First-principles data

Crystal  Space group  System  Method  Remark  Result  expt.
beta-molybdenum monoboride  -  biaxial ε∥ = -0.5%, (010) plane  r2SCAN  -  lattice constant a 3.130 Å; lattice constant b 8.531 Å; lattice constant c 3.067 Å; density 8.659 g/cm³; mean distance to the nearest neighbour 2.074 Å; shortest distance from B to its first shell of neighbours 1.839 Å  MoB (Cmcm): a = 3.142, b = 8.496, c = 3.072 Å (on the paper's own axes); unstrained MoB (β, Cmcm): density = 8.4 g/cm³
NiAgIn4  P4/mmm  pressurized to 3 GPa  BLYP  -  calculated band gap 0.0 eV  -
HfRhP  P-62m  -  MACE-MPA-0 (machine-learned potential)  -  elastic constant C44 90.22 GPa; Poisson's ratio (Hill average) 0.322; longitudinal speed of sound in a polycrystal 5.020 km/s; transverse speed of sound in a polycrystal 2.574 km/s; elastic Debye temperature 346.7 K  -
ZrPtSe3Te  P3m1  -  r2SCAN+D3(BJ)  -  density of states within about 0.2 eV of the Fermi level 0.142 states/eV per atom  -
Cs2MgI2Cl2  I4/mmm  uniaxial [100] strain of -2.25%, laterally clamped  r2SCAN  without LO-TO splitting  highest zone-center phonon frequency 209 cm⁻¹  -
CsRb2InBr3Cl  Pm  -1.6% biaxial strain in the (001) plane  PBEsol  without LO-TO splitting  highest zone-center phonon frequency 137 cm⁻¹  -
ScRhPtPd  Pmmm  -  HSE06  -  density of states within about 0.2 eV of the Fermi level 0.761 states/eV per atom; mean Fermi velocity 4.602 10⁵ m/s; shear modulus (Hill average) 85.16 GPa; Young's modulus (Hill average) 222.5 GPa; Poisson's ratio (Hill average) 0.306; longitudinal speed of sound in a polycrystal 5.004 km/s  -
BaSrZn2SiGa  P3m1  -  r2SCAN+SOC  doubtful: the average over energy may be far from the value at the Fermi level itself, and can even change the other way  density of states within about 0.2 eV of the Fermi level 0.525 states/eV per atom  -